Simulation summary

formula  symmetry  case  experimental value  functional  remark  result
orthorhombic K<sub>2</sub>Mn<sub>2</sub>(SO<sub>4</sub>)<sub>3</sub>  -  -  -  r²SCAN+U  -  bulk modulus B 46 GPa
Cs<sub>5</sub>CoCl<sub>6</sub>F<sub>2</sub>  P4/mmm  -  -  r²SCAN  -  mass density 3.96 g/cc; formation energy ΔE<sub>cp</sub> relative to the most competing phases 63 meV per atom; E<sub>coh</sub> per atom 3.34 eV atom⁻¹
CsLiHg2S3  Pmm2  -  -  r²SCAN+rVV10  -  total magnetic moment per atom 0.00 μ_B/atom
WNiIr(1 1 0)  Imm2  spin-paired calculation  -  r²SCAN  -  surface energy σ 2.64 J m⁻²
(Cl3)(AsF6)  P2/c  -  (Cl3)(AsF6) (P21/c): volume = 17.96 Å³/atom (130 K, diffraction)  r²SCAN+D4  -  atomic volume 16.9 Å³/atom
Ni<sub>5</sub>Be<sub>3</sub>  P4/mmm  -  -  r²SCAN  -  atomic volume 9.2 Å³/atom
LiAsO<sub>3</sub>  R3c  -  -  r²SCANh  -  total magnetic moment per atom 0.00 μ_B/atom
Ba<sub>2</sub>Sr<sub>2</sub>Nb<sub>2</sub>O<sub>9</sub>  P6<sub>3</sub>/m  -  -  r²SCANh  -  calculated electronic band gap 4.98 eV
DyCuS<sub>2</sub>  P3m1  -  -  vdW-DF3-opt2  4f moments left out  total magnetic moment per atom 0.00 μ_B/atom
TaFe3B2  P6/mmm  no spin  -  r²SCAN  -  atomic volume 9.8 Å³/atom
Sr<sub>2</sub>Cr(BO<sub>3</sub>)<sub>2</sub>  C2/m  -  -  r²SCAN+rVV10  -  largest site-resolved magnetic moment 2.86 μB; magnetisation μ<sub>0M</sub> 0.00 T; FM stabilisation energy against the most favourable competing order -130 meV per magnetic atom
AgCu<sub>3</sub>S<sub>2</sub>  P2<sub>1</sub>  -  -  r²SCAN  -  total magnetic moment per atom 0.00 μ_B/atom
Zn7Mn2O9  Cm  -  -  r²SCAN+U  -  total magnetic moment per atom 0.00 μ_B/atom
Li<sub>2</sub>BiFe<sub>3</sub>O<sub>8</sub>  P4<sub>3</sub>32  -  -  r²SCAN+U  -  largest site-resolved magnetic moment 3.96 μB; magnetisation μ<sub>0M</sub> 0.00 T; FM stabilisation energy against the most favourable competing order -9 meV per magnetic atom
Ni<sub>8</sub>P  I4/mmm  -  -  PBE  -  mass density 8.59 g/cc; formation energy ΔE<sub>cp</sub> relative to the most competing phases 82 meV per atom; E<sub>coh</sub> per atom 4.73 eV atom⁻¹; N(E<sub>F</sub>) 1.21 per eV per atom
Bi2B3O6(PO4)  C2  -  -  r²SCAN  -  total magnetic moment per atom 0.00 μ_B/atom